Calculated properties

Task: estimate the DFT (LDA) result for a (210) slab of ZrNi4As2 (P4_2/mnm) (nonmagnetic calculation).
Answer: surface energy 1.97 J/m2

Task: estimate the DFT-r2SCAN result for Sc3HfCN4 (Cmmm).
Answer: bulk modulus 151 GPa

Q: What does DFT-r2SCAN give for Tl2PdSnSe4 (I4/mcm)?
A: The volume is 28.0 Å³/atom.

Task: estimate the DFT-r2SCAN result for Li3PtAg5Sn3 (P3m1).
Answer: bulk modulus 78 GPa

Task: estimate the DFT-HSE06 result for LaNbO4 (I4_1/amd).
Answer: theoretical band gap 5.74 eV
When LaNbO4 (monoclinic fergusonite, C2/c) is measured, the band gap is 4.35 eV (powder, UV-vis diffuse reflectance).

Task: estimate the DFT-r2SCAN result for Sr5Nb2O10 (C2221).
Answer: formation energy -3.12 eV/atom

Task: estimate the r2SCAN+rVV10 result for ordered Mg0.2Hg0.4Cd0.4Se (I-4m2).
Answer: bulk modulus 53 GPa

Q: What does rev-vdW-DF2 give for PdPt2RhSe4I2F2 (Pm)?
A: The formation energy is -0.53 eV/atom.

Task: estimate the DFT-r2SCAN result for a (110) slab of NiCu5Ge2 (P4/mmm) (nonmagnetic calculation).
Answer: work function 4.54 eV

Task: estimate the DFT-r2SCAN result for Zr4TiZnSb2 (I4/mcm).
Answer: magnetic moment 0.00 μB/atom

Task: estimate the r2SCANh result for KNaGe2O5 (P2_1/c).
Answer: theoretical least direct gap 4.75 eV, theoretical band gap with spin-orbit coupling 4.74 eV and density 3.40 g/cm³

Q: What does DFT-r2SCAN give for Ni4AlSi3 (R3)?
A: The magnetic moment is 0.00 μB/atom.

Q: What does DFT-r2SCAN give for TlIn2Ga2O6(AsO4) (R-3)?
A: The volume is 11.9 Å³/atom.

Task: estimate the DFT-r2SCAN result for Pb3TiO5 (P21).
Answer: bulk modulus 25 GPa

Task: estimate the derived from the filling of voids (a learned potential's choice of filling) result for Ni2TiSi2O8 (P2_1) (element: Li).
Answer: capacity on filling it with Li 75 mAh/g

Task: estimate the DFT-r2SCAN result for NaLiBe3O4 (I4/m).
Answer: bulk modulus 142 GPa

Task: estimate the r2SCAN+rVV10 result for Ag2BeSiSe2S2 (C2).
Answer: magnetic moment 0.00 μB/atom

Task: estimate the r2SCAN+rVV10 result for the (221) surface of AuI (Cmcm).
Answer: work function 5.15 eV

Q: What does DFT-r2SCAN give for ScTa12As8S8 (R3m)?
A: The density is 9.72 g/cm³, the energy above competing phases is 9 meV/atom, the cohesive energy is 6.04 eV/atom and the states at Fermi level is 0.14 per eV per atom.

Task: estimate the DFT-PBEsol result for Sc5Hf3 (P-6m2).
Answer: magnetic moment 0.00 μB/atom

Q: What does DFT-r2SCAN give for the (0001) surface of Hf2GeTe2 (R-3m)?
A: The work function is 5.08 eV.

Q: What does r2SCAN+rVV10 give for In2TeO6 (P321)?
A: The formation energy is -1.65 eV/atom.

Task: estimate the DFT-r2SCAN result for a (131) slab of Ca8Ga12O25(O2) (Cmm2).
Answer: surface energy 1.12 J/m2

Q: What does DFT-r2SCAN give for PrAl3C3 (P-6m2) (remark: 4f moments left out)?
A: The magnetic moment is 0.00 μB/atom.